compound; symmetry; system; theory; result; measured
TiTaNbAl5; P4/mmm; -; PET-OMAD-S (machine-learned potential); "C44 89.08 GPa; VRH Poisson's ratio 0.255; longitudinal sound speed in the polycrystalline material 6.003 km s⁻¹; polycrystalline transverse sound velocity 3.441 km s⁻¹; elastic Debye temperature θD 451.7 K"; -
cubic InNi2Sc; No. 225; -; PBEsol; "C44 79.87 GPa; VRH Poisson's ratio 0.311; longitudinal sound speed in the polycrystalline material 5.234 km s⁻¹; polycrystalline transverse sound velocity 2.743 km s⁻¹; elastic Debye temperature θD 372.0 K"; -
tetragonal O2Os; No. 136; -; PBEsol; "C44 103.3 GPa; VRH Poisson's ratio 0.363"; -
rhombohedral N3Sn; No. 166; -; r²SCAN; "C44 59.25 GPa; VRH Poisson's ratio 0.291; longitudinal sound speed in the polycrystalline material 5.528 km s⁻¹; polycrystalline transverse sound velocity 3.002 km s⁻¹; elastic Debye temperature θD 449.7 K"; -
rock-salt MgO; -; -; PBEsol; "C44 146.1 GPa; VRH Poisson's ratio 0.187; longitudinal sound speed in the polycrystalline material 9.609 km s⁻¹; polycrystalline transverse sound velocity 5.963 km s⁻¹; elastic Debye temperature θD 929.8 K"; C44 = 156.13 GPa (single crystal, 298 K), Poisson's ratio = 0.18 (298 K), longitudinal speed of sound = 9.699 km/s (rock salt, 298 K, Hill average of single-crystal elastic constants, ultrasonic pulse), transverse speed of sound = 5.963 km/s (polycrystal, 308 K, ultrasonic interferometry), Debye temperature = 946 K (calorimetric, low-temperature limit)
tetragonal ordered Cd0.5Hg0.5S; No. 115; -; PET-OMAD-S (machine-learned potential); "C44 24.23 GPa; VRH Poisson's ratio 0.378; longitudinal sound speed in the polycrystalline material 3.581 km s⁻¹; polycrystalline transverse sound velocity 1.583 km s⁻¹; elastic Debye temperature θD 181.9 K"; -
MoTaC2; R3m; -; PET-MAD-S 1.6 (machine-learned potential); "C44 48.51 GPa; VRH Poisson's ratio 0.416; longitudinal sound speed in the polycrystalline material 5.463 km s⁻¹; polycrystalline transverse sound velocity 2.068 km s⁻¹; elastic Debye temperature θD 294.4 K"; -
tetragonal HfS4Si; No. 141; -; MACE-MPA-0 (machine-learned potential); "C44 40.58 GPa; VRH Poisson's ratio 0.333; longitudinal sound speed in the polycrystalline material 5.242 km s⁻¹; polycrystalline transverse sound velocity 2.621 km s⁻¹; elastic Debye temperature θD 316.5 K"; -
V; Im-3m; at 6 GPa; PBEsol; "C44 22.12 GPa; VRH Poisson's ratio 0.419; longitudinal sound speed in the polycrystalline material 6.344 km s⁻¹; polycrystalline transverse sound velocity 2.368 km s⁻¹; elastic Debye temperature θD 343.8 K"; "V (Im-3m) at ambient pressure: Poisson's ratio = 0.365 (isotropic mean value), longitudinal speed of sound = 6023 m/s (293 K), transverse speed of sound = 2774 m/s, or 2.774 km/s (293 K), Debye temperature = 380 K (calorimetric, low-temperature limit); V (bcc, Im-3m) at ambient pressure: C44 = 43.4 GPa (298 K)"
TiMoAlC; P63mc; -; MACE-MPA-0 (machine-learned potential); "C44 111.5 GPa; VRH Poisson's ratio 0.271; longitudinal sound speed in the polycrystalline material 7.703 km s⁻¹; polycrystalline transverse sound velocity 4.316 km s⁻¹; elastic Debye temperature θD 602.9 K"; -
delafossite AlCuO2; No. 166; at a pressure of 6 GPa; PET-OMAD-S (machine-learned potential); "C44 29.59 GPa; VRH Poisson's ratio 0.331; longitudinal sound speed in the polycrystalline material 7.618 km s⁻¹; polycrystalline transverse sound velocity 3.830 km s⁻¹; elastic Debye temperature θD 601.7 K"; -
tetragonal HfMoN4Ti2; No. 99; -; SevenNet-0 (machine-learned potential); "C44 46.07 GPa; VRH Poisson's ratio 0.356; longitudinal sound speed in the polycrystalline material 6.617 km s⁻¹; polycrystalline transverse sound velocity 3.130 km s⁻¹; elastic Debye temperature θD 482.0 K"; -
alpha-NiS; -; -; MACE-MPA-0 (machine-learned potential); "C44 19.72 GPa; VRH Poisson's ratio 0.401; longitudinal sound speed in the polycrystalline material 5.556 km s⁻¹; polycrystalline transverse sound velocity 2.256 km s⁻¹; elastic Debye temperature θD 319.7 K"; Debye temperature = 373 K (calorimetric, low-temperature heat capacity)
α-cristobalite O2Si; No. 92; at a pressure of 6 GPa; PET-OMAD-S (machine-learned potential); "C44 69.74 GPa; VRH Poisson's ratio 0.168; longitudinal sound speed in the polycrystalline material 5.804 km s⁻¹; polycrystalline transverse sound velocity 3.666 km s⁻¹; elastic Debye temperature θD 533.3 K"; "O2Si (P41212) at ambient pressure: C44 = 67.2 GPa (single crystal, Brillouin scattering), Poisson's ratio = -0.164 (single crystal, Brillouin scattering); O2Si (amorphous) at ambient pressure: transverse speed of sound = 3.76 km/s; O2Si (amorphous, fused quartz) at ambient pressure: longitudinal speed of sound = 5968 m/s; O2Si (α-cristobalite, P41212) at ambient pressure: Debye temperature = 475 K (calorimetric, low-temperature limit, approximate)"
full-Heusler LuPd2Sn; -; -; optB88-vdW; "C44 51.15 GPa; VRH Poisson's ratio 0.375; longitudinal sound speed in the polycrystalline material 3.821 km s⁻¹; polycrystalline transverse sound velocity 1.708 km s⁻¹; elastic Debye temperature θD 214.1 K"; Debye temperature = 246 K (cubic L21 Heusler, ceramic, calorimetric, relaxation calorimetry)
alpha-GeTe; -; -; PET-OMAD-S (machine-learned potential); "C44 41.30 GPa; VRH Poisson's ratio 0.220; longitudinal sound speed in the polycrystalline material 3.472 km s⁻¹; polycrystalline transverse sound velocity 2.079 km s⁻¹; elastic Debye temperature θD 230.9 K"; Poisson's ratio = 0.27 (resonant ultrasound spectroscopy at room temperature), longitudinal speed of sound = 3437 m/s, transverse speed of sound = 1.74 km/s (polycrystal, 300 K, resonant ultrasound), Debye temperature = 205 K (trigonal, distorted NaCl, calorimetric, 3-D Debye fit to heat capacity, 50 K to room temperature)